Compound & Space group & System & Method & Atomic volume [Å³/atom] & experiment \\
\hline
Zr$_3$GeO$_8$ & I$\bar{4}$2m, #121 & under biaxial strain of +1.6% in the (001) plane & DFT-LDA & 11 & unstrained Zr3GeO8 (I-42m): volume 10.91 Å³/atom (diffraction) \\